DFT results

Calculations on AlN (Fm-3m) (+1.6% uniaxial strain along [111]) with PBEsol yield a calculated Eg^dir of 5.302 eV. In the lab, AlN (F-43m) shows a smallest direct gap of 5.93 eV (film, spectroscopic ellipsometry).